DFT results

[DFT (LDA)] Ni (nickel): elastic constant C12 = 209.2 GPa, elastic constant C44 = 160.4 GPa, largest spin moment on one atom = 0.601 μB; vs expt.: C12 147.3 GPa (single crystal, 293 K, adiabatic), C44 118 GPa (fcc, single crystal), ordered moment 0.6 μB (fcc, for Ni, 0 K, neutron diffraction)
[DFT (LDA)] β-cobalt: elastic constant C12 = 212.4 GPa, elastic constant C44 = 181.5 GPa, largest spin moment on one atom = 1.571 μB, Poisson's ratio (Hill average) = 0.292, longitudinal speed of sound in a polycrystal = 6.660 km/s, transverse speed of sound in a polycrystal = 3.608 km/s; vs expt.: C12 160 GPa (298 K), C44 92 GPa (298 K), Poisson's ratio 0.337 (β (fcc), 298 K); Co (P63/mmc): transverse speed of sound 3.1 km/s (293 K); Co (cubic close-packed (fcc), nanocrystalline, Fm-3m): ordered moment 1.8 μB (film, 21.6 nm, for Co, 300 K, SQUID magnetometry); Co (hcp, P63/mmc): longitudinal speed of sound 5730 m/s (293 K)
[DFT-PBE] bcc iron (space group #229): elastic constant C12 = 145.8 GPa, elastic constant C44 = 98.40 GPa, largest spin moment on one atom = 2.255 μB, Poisson's ratio (Hill average) = 0.309, longitudinal speed of sound in a polycrystal = 6.041 km/s, transverse speed of sound in a polycrystal = 3.177 km/s; vs expt.: C12 141 GPa (α, bcc, single crystal, 298 K), C44 116 GPa (α, 298 K), ordered moment 2.2 μB (for Fe, polarized neutron diffraction), Poisson's ratio 0.29 (α, 298 K), longitudinal speed of sound 5900 m/s (298 K), transverse speed of sound 3.29 km/s (298 K, isotropic medium value)